Computed values

Q: What does r²SCAN+rVV10 give for rhombohedral N₂Y₃ in R3̄m?
A: The shear modulus is 49.3 GPa, the Young's modulus is 127 GPa, the Poisson ratio is 0.29, the density is 5.34 g/cm³, the hydrostatic bulk modulus is 101 GPa and the universal anisotropy index is 3.1.

Task: estimate the DFT (r2SCAN) result for monoclinic NaO₇P₂Y in P2₁.
Answer: shear modulus 25.5 GPa, Young's modulus 62.0 GPa, Poisson ratio 0.22, density 3.10 g/cm³, hydrostatic bulk modulus 30.8 GPa and universal anisotropy index 1.7

Q: What does DFT (r2SCAN) give for hexagonal GaPt₂Sn in P6̄m2?
A: The shear modulus is 42.1 GPa, the Young's modulus is 115 GPa, the Poisson ratio is 0.37, the density is 12.8 g/cm³, the hydrostatic bulk modulus is 148 GPa and the universal anisotropy index is 3.1.

Task: estimate the DFT (r2SCAN) result for tetragonal FeNb₄Si₃ in I4/mcm.
Answer: shear modulus 102 GPa, Young's modulus 261 GPa, Poisson ratio 0.28, density 7.04 g/cm³, hydrostatic bulk modulus 196 GPa and universal anisotropy index 0.51

Task: estimate the DFT (r2SCAN) result for orthorhombic Rh₅SnTi₂ in Pbam.
Answer: shear modulus 107 GPa, Young's modulus 276 GPa, Poisson ratio 0.29, density 10.3 g/cm³, hydrostatic bulk modulus 216 GPa and universal anisotropy index 0.38

Task: estimate the DFT (r2SCAN) result for rhombohedral Ba₃Rh₇Si₂ in R3̄m.
Answer: shear modulus 39.0 GPa, Young's modulus 103 GPa, Poisson ratio 0.32, density 8.64 g/cm³, hydrostatic bulk modulus 95.2 GPa and universal anisotropy index 0.54

Task: estimate the r²SCAN+U result for double perovskite CoLa₂MnO₆ in P2₁/c.
Answer: shear modulus 77.1 GPa, Young's modulus 200 GPa, Poisson ratio 0.30, density 6.84 g/cm³, hydrostatic bulk modulus 164 GPa and universal anisotropy index 0.07

Task: estimate the DFT (r2SCAN) result for SrCa2Rh in Pnma.
Answer: shear modulus 12.8 GPa, Young's modulus 33.4 GPa, Poisson ratio 0.31, density 3.56 g/cm³, hydrostatic bulk modulus 27.0 GPa and universal anisotropy index 1.2

Q: What does r²SCAN+rVV10 give for HfTiTe4 in P2/m?
A: The shear modulus is 20.3 GPa, the Young's modulus is 49.2 GPa, the Poisson ratio is 0.21, the density is 7.02 g/cm³, the hydrostatic bulk modulus is 25.9 GPa and the universal anisotropy index is 1.4.

Task: estimate the DFT (r2SCAN) result for TaMn3Ni12 in P4/mmm.
Answer: shear modulus 99.6 GPa, Young's modulus 255 GPa, Poisson ratio 0.28, density 9.55 g/cm³, hydrostatic bulk modulus 196 GPa and universal anisotropy index 0.81

Task: estimate the r²SCAN+rVV10 result for orthorhombic BaMgSb₂Sr in Cmc2₁.
Answer: shear modulus 21.0 GPa, Young's modulus 52.0 GPa, Poisson ratio 0.24, density 4.63 g/cm³, hydrostatic bulk modulus 31.2 GPa and universal anisotropy index 1.0

Task: estimate the DFT (r2SCAN) result for orthorhombic Fe₁₁VY in Imm2.
Answer: shear modulus 78.6 GPa, Young's modulus 199 GPa, Poisson ratio 0.27, density 7.24 g/cm³, hydrostatic bulk modulus 144 GPa and universal anisotropy index 0.07

Task: estimate the DFT (r2SCAN) result for Tl2SnO3 in Pnma.
Answer: shear modulus 24.1 GPa, Young's modulus 61.3 GPa, Poisson ratio 0.27, density 9.10 g/cm³, hydrostatic bulk modulus 40.1 GPa and universal anisotropy index 1.6

Task: estimate the r²SCAN+rVV10 result for monoclinic AgS₈V₄ in Pm.
Answer: shear modulus 30.2 GPa, Young's modulus 76.5 GPa, Poisson ratio 0.27, density 4.09 g/cm³, hydrostatic bulk modulus 48.9 GPa and universal anisotropy index 4.5

Task: estimate the DFT (r2SCAN) result for Ba3Ca2Mg7 in R-3m.
Answer: shear modulus 11.1 GPa, Young's modulus 28.5 GPa, Poisson ratio 0.28, density 2.60 g/cm³, hydrostatic bulk modulus 22.0 GPa and universal anisotropy index 0.22

Q: What does DFT (r2SCAN) give for hexagonal B₂Mo in P6₃/mmc?
A: The shear modulus is 236 GPa, the Young's modulus is 565 GPa, the Poisson ratio is 0.20, the density is 7.13 g/cm³, the hydrostatic bulk modulus is 311 GPa and the universal anisotropy index is 0.02.
In the lab, B2Mo (AlB2 type, P6/mmm) shows a density of 7.78 g/cm³ (X-ray density). In the lab, B2Mo (R-3m) shows a bulk modulus of 296 GPa (powder, synchrotron XRD in diamond anvil cell). In the lab, B2Mo (phase not stated) shows a Young's modulus of 569 GPa.

Q: What does DFT (r2SCAN) give for rhombohedral Al₂N₃Ti₅ in R3̄m?
A: The shear modulus is 132 GPa, the Young's modulus is 319 GPa, the Poisson ratio is 0.21, the density is 4.51 g/cm³, the hydrostatic bulk modulus is 182 GPa and the universal anisotropy index is 0.05.

Task: estimate the DFT (r2SCAN) result for B2 RhSc.
Answer: shear modulus 65.0 GPa, Young's modulus 171 GPa, Poisson ratio 0.31, density 7.42 g/cm³, hydrostatic bulk modulus 151 GPa and universal anisotropy index 0.08

Task: estimate the DFT (r2SCAN) result for tetragonal CoLaNSi in P4/nmm.
Answer: shear modulus 86.7 GPa, Young's modulus 220 GPa, Poisson ratio 0.27, density 6.62 g/cm³, hydrostatic bulk modulus 157 GPa and universal anisotropy index 0.08

Q: What does DFT (r2SCAN) give for rhombohedral Cu₃La in R3̄m?
A: The shear modulus is 27.7 GPa, the Young's modulus is 74.8 GPa, the Poisson ratio is 0.35, the density is 7.34 g/cm³, the hydrostatic bulk modulus is 81.7 GPa and the universal anisotropy index is 1.5.

Task: estimate the DFT (r2SCAN) result for monoclinic Bi₂O₆Te in P2₁/c.
Answer: shear modulus 21.6 GPa, Young's modulus 52.6 GPa, Poisson ratio 0.22, density 7.30 g/cm³, hydrostatic bulk modulus 28.4 GPa and universal anisotropy index 2.6

Task: estimate the DFT (r2SCAN) result for monoclinic Cs₂NaO₄V in P2₁/m.
Answer: shear modulus 16.5 GPa, Young's modulus 42.9 GPa, Poisson ratio 0.30, density 4.32 g/cm³, hydrostatic bulk modulus 35.7 GPa and universal anisotropy index 1.1

Task: estimate the DFT (r2SCAN) result for Eu2Pt2O7 in Fd-3m.
Answer: shear modulus 89.1 GPa, Young's modulus 232 GPa, Poisson ratio 0.30, density 9.79 g/cm³, hydrostatic bulk modulus 195 GPa and universal anisotropy index 0.06

Q: What does DFT (r2SCAN) give for NbNi5Zn4 in P4/mmm?
A: The shear modulus is 69.0 GPa, the Young's modulus is 183 GPa, the Poisson ratio is 0.33, the density is 8.92 g/cm³, the hydrostatic bulk modulus is 177 GPa and the universal anisotropy index is 2.4.